First-principles data

Task: estimate the MACE-MPA-0+D3(BJ) (machine-learned potential) result for SnSeS (No. 156).
Answer: volume 24.0 Å³/atom

Task: estimate the GFN1-xTB (tight binding) result for ordered PbS0.25Se0.5Te0.25 (No. 25) ((001) plane strained biaxially by -4.5%).
Answer: volume 27.7 Å³/atom

Task: estimate the MACE-MPA-0 (machine-learned potential) result for Li4Sb3Br3 (No. 8).
Answer: volume 30.8 Å³/atom

Q: What does PBE+U give for Ni3AsF12 (Im-3m)?
A: The volume is 14.4 Å³/atom.

Task: estimate the GGA-PBE result for LiNaO (No. 139).
Answer: volume 14.8 Å³/atom

Task: estimate the DFT-LDA result for YGa2AlN4 (No. 6).
Answer: volume 12.4 Å³/atom

Q: What does r²SCAN give for Cd2ZnSe3 (No. 119)?
A: The volume is 26.7 Å³/atom.

Task: estimate the PET-MAD-S 1.6+D3(BJ) (machine-learned potential) result for InGaAlN3 (No. 156) ((0001) plane strained biaxially by +1.5%).
Answer: volume 12.5 Å³/atom

Task: estimate the PET-OMAD-S (machine-learned potential) result for ordered In1.5Ga1.5N2As (No. 156) ((10-10) plane strained biaxially by -0.5%).
Answer: volume 16.9 Å³/atom

Q: What does GFN1-xTB (tight binding) give for clausthalite (PbSe) (+0.8% strain applied along the [110] axis)?
A: The volume is 26.0 Å³/atom.
As measured, unstrained PbSe (Fm-3m) has a volume of 28.71 Å³/atom (diffraction).

Task: estimate the PET-MAD-S 1.6 (machine-learned potential) result for Be2Mn (P63/mmc) (+1.6% biaxial strain in the (0001) plane).
Answer: volume 8.4 Å³/atom

Task: estimate the GGA-PBEsol result for WTiGe2 (No. 25).
Answer: volume 15.4 Å³/atom

Q: What does GGA-PBEsol give for AgCuGa2Se4 (I-4)?
A: The volume is 23.1 Å³/atom.

Q: What does revPBE+D3(BJ) give for In3GaP4 (Amm2) (Amm2 order)?
A: The volume is 24.0 Å³/atom.

Task: estimate the PET-OMat-S (machine-learned potential) result for Sc3V3Tl2C2 (No. 115).
Answer: volume 16.2 Å³/atom

Q: What does GGA-PBE give for MnP-type RhGe?
A: The volume is 15.5 Å³/atom.
When it is measured, the volume is 15.01 Å³/atom (diffraction).

Q: What does r²SCAN give for In2GaS3 (No. 71)?
A: The volume is 21.3 Å³/atom.

Q: What does PBE+D3(BJ) give for MgHgSe10 (C2/m)?
A: The volume is 24.8 Å³/atom.

Q: What does GFN1-xTB (tight binding) give for zinc-blende InAs (F-43m) (+1.5% uniaxial strain along [111])?
A: The volume is 28.3 Å³/atom.
Experimentally, unstrained InAs (F-43m) has a volume of 27.79 Å³/atom (diffraction).

Task: estimate the GGA-PBEsol result for ordered Ge0.4Si0.6 (No. 160) ((0001) plane strained biaxially by +3%).
Answer: volume 22.1 Å³/atom

Task: estimate the TPSS result for BaAgAs (No. 194) (+1.5% strain applied along the [0001] axis).
Answer: volume 28.0 Å³/atom
Experiment gives unstrained BaAgAs (P63/mmc) a volume of 27.32 Å³/atom (diffraction).

Task: estimate the SevenNet-0 (machine-learned potential) result for ordered Cd0.75Hg0.25Te (No. 6) (+3% strain applied along the [010] axis).
Answer: volume 36.8 Å³/atom

Q: What does PET-OMat-S (machine-learned potential) give for Ru11Rh (No. 38) ((010) plane strained biaxially by -1.2%)?
A: The volume is 13.6 Å³/atom.

Q: What does Tersoff (force field) give for ordered Ge0.1875Si0.8125 (No. 6) ((001) plane strained biaxially by -1.5%)?
A: The volume is 20.0 Å³/atom.

Q: What does GFN1-xTB (tight binding) give for In3Ga2AlN6 (No. 8) (pressure: 8 GPa)?
A: The volume is 13.7 Å³/atom.

Task: estimate the GGA-PBE result for BiSi2NbO8 (No. 119) (+1.5% strain applied along the [001] axis).
Answer: volume 11.9 Å³/atom

Q: What does GGA-PBE give for zinc-blende InP (F-43m)?
A: The volume is 26.6 Å³/atom.
In experiments on it, the volume is 25.27 Å³/atom (diffraction).

Q: What does GGA-PBE give for Zr2HfTaGe4 (Pmmm) (-0.5% biaxial strain in the (010) plane)?
A: The volume is 18.5 Å³/atom.

Task: estimate the PET-OMat-S (machine-learned potential) result for CoZnO2 (No. 156) (remark: not the ground state).
Answer: volume 12.4 Å³/atom

Task: estimate the GGA-PBE result for MnAs2P2 (No. 15).
Answer: volume 16.9 Å³/atom

Task: estimate the GGA-PBEsol result for ordered Ge0.125Si0.875 (No. 6) (+2.4% strain applied along the [001] axis).
Answer: volume 20.7 Å³/atom

Q: What does GGA-PBEsol give for sphalerite ZnTe?
A: The volume is 27.9 Å³/atom.
Measurements on it find a volume of 28.22 Å³/atom (diffraction).